Simulation summary

When AgCd2GaS4 [Pmn21, #31] is calculated with HSEsol, the calculated Eg^dir is 2.16 eV. Experiment gives it a band gap of 2.28 eV (single crystal, 297 K, optical absorption edge).
When ZrS3 [P21/m] is calculated with r2SCAN0, the calculated Eg^dir is 2.97 eV. When it is measured, the smallest direct gap is 2.57 eV (ZrSe3 type, single crystal, E perpendicular to b, optical absorption).
We ran revPBE on LiNb3O8 [P21/c] and found that its calculated Eg^dir is 3.26 eV. In experiments on it, the band gap is 3.71 eV (powder, diffuse reflectance).
When La10OSe14 [I41/acd] is calculated with B3LYP, the calculated Eg^dir is 2.84 eV.
We ran BLYP on sodium manganese trifluoride (NaMnF3) [Pnma, #62] and found that its calculated Eg^dir is 2.38 eV.
We ran HSEsol on corundum-type Mg4Nb2O9 and found that its calculated Eg^dir is 5.39 eV.
When Na2CdGe2Se6 [Cc] (on the r2SCAN+rVV10 structure) is calculated with DD-r2SCANH with spin-orbit coupling, the calculated Eg^dir is 2.92 eV.
When KInSe2 [C2/c, #15] is calculated with r2SCANh, the calculated Eg^dir is 2.64 eV. Experimentally, KInSe2 (C2/c) has an optical gap of 2.71 eV (at an unstated temperature, from a Tauc plot of absorption, on a film).
When ThO2 [Fm-3m] (on the r2SCAN structure) is calculated with HSE06, the calculated Eg^dir is 6.21 eV. When ThO2 (Fm-3m) is measured, the band gap is 6.0 eV (fluorite).
When BaCuTeF [P4/nmm, #129] is calculated with BLYP, the calculated Eg^dir is 1.15 eV. As measured, it has a band gap of 2.3 eV.
We ran HSEsol on jacobsite (manganese ferrite) and found that its calculated Eg^dir is 1.46 eV.
When orthorhombic palladium disulfide (cell and ions relaxed in r2SCAN+rVV10) is calculated with HSE06 with spin-orbit coupling, the calculated Eg^dir is 1.73 eV.
When Tl2S [R3] is calculated with HSE06, corrected for spin-orbit coupling, the calculated Eg^dir is 1.50 eV. In the lab, it shows a band gap of 1.12 eV (anti-CdI2-type superstructure, optical absorption).
When Tl6SI4 [P4/mnc, #128] is calculated with PBE+D3, the calculated Eg^dir is 1.53 eV. In the lab, it shows a band gap of 2.1 eV.
We ran r2SCANh on potassium hydroxide (KOH) [P21/c, #14] and found that its calculated Eg^dir is 5.46 eV.
When antifluorite potassium selenide (cell and ions relaxed in r2SCAN+rVV10) is calculated with an optimally tuned hybrid with spin-orbit coupling, the calculated Eg^dir is 4.57 eV.
We ran B3LYP on Bi12TiO20 [I23] (on the r2SCAN structure) and found that its calculated Eg^dir is 4.38 eV.
We ran revTPSS on orthorhombic silver sulfate [Fddd, #70] and found that its calculated Eg^dir is 1.54 eV.
When rutile tin dioxide (structure from r2SCAN relaxation) is calculated with r2SCAN0, the calculated Eg^dir is 4.03 eV. Measurements on it find a band gap of 3.6 eV (300 K, optical).
We ran LC-ωPBE on scheelite-type strontium tungstate (structure from r2SCAN relaxation) and found that its calculated Eg^dir is 11.76 eV.
We ran PBEsol on CdSc2S4 [Fd-3m, #227] and found that its calculated Eg^dir is 0.80 eV. Experiment gives it an optical gap of 2.3 eV (spinel, optical absorption).
When 1T-PtS2 [P-3m1] is calculated with HSE06, corrected for spin-orbit coupling (remark: it relaxed far from the starting structure), the calculated Eg^dir is 2.50 eV.
We ran HSEsol on Ba2GdInTe5 [Cmc21, #36] and found that its calculated Eg^dir is 1.31 eV.
We ran HSE06, corrected for spin-orbit coupling on Ca2AlTaO6 [P21/c] and found that its calculated Eg^dir is 5.92 eV.
We ran optB86b-vdW on Li2MoO4 [R-3] and found that its calculated Eg^dir is 4.39 eV.
We ran G₀W₀@r2SCAN on indium(I) iodide (InI) [Cmcm, #63] (cell and ions relaxed in r2SCAN+rVV10) and found that its calculated Eg^dir is 2.09 eV.
We ran r2SCANh on orthorhombic gadolinium aluminate and found that its calculated Eg^dir is 6.60 eV. Measurements on it find an optical gap of 7.08 eV (host exciton energy).
When rubidium tetrachloroaurate (RbAuCl4) [C2/c, #15] (cell and ions relaxed in r2SCAN+rVV10) is calculated with B3LYP, the calculated Eg^dir is 3.51 eV.
We ran PBE0 on CrC6O6 [Pnma] and found that its calculated Eg^dir is 5.76 eV.
When Cs2HgSn3Se8 [P212121] (on the r2SCAN+rVV10 structure) is calculated with G₀W₀@r2SCAN, the calculated Eg^dir is 2.26 eV. Experimentally, it has a band gap of 1.96 eV (orthorhombic).
When NaInSe2 [R-3m, #166] (structure from r2SCAN relaxation) is calculated with DD-RSH-CAM with spin-orbit coupling, the calculated Eg^dir is 2.45 eV.
When 3R-zirconium dichloride is calculated with HSEsol, the calculated Eg^dir is 2.19 eV.